Simulation summary

GGA-PBEsol predicts that VRu (space group Imma) has an average volume per atom of 13 Å3/atom. In the lab, VRu (Pm-3m) shows a volume of 13.50 Å³/atom (diffraction).

PBEsol+D3 predicts that N (space group C2221) has an average volume per atom of 18 Å3/atom.

r²SCAN predicts that HfTaV₂C₄ (space group C2/m) (+3% uniaxial strain along [100]) has an average volume per atom of 11 Å3/atom.

HSE gives KNa4I5 (space group Immm) an average volume per atom of 36 Å3/atom.

GGA-PBEsol predicts that Hg₂Zn₅S₇ (space group I4̄m2) (-3% biaxial strain in the (001) plane) has an average volume per atom of 20 Å3/atom.

Stillinger-Weber (force field) gives Cd2Hg3S2Se3 (space group Cm) an average volume per atom of 27 Å3/atom.

GGA-PBEsol gives Au₃TaSe₄ (space group P4̄3m) an average volume per atom of 27 Å3/atom.

PET-OMAD-S+D3(BJ) (machine-learned potential) predicts that C₉H₁₁ClN₂O (space group P1̄) has an average volume per atom of 9 Å3/atom. In the lab, it shows a volume of 10.41 Å³/atom (293 K, diffraction).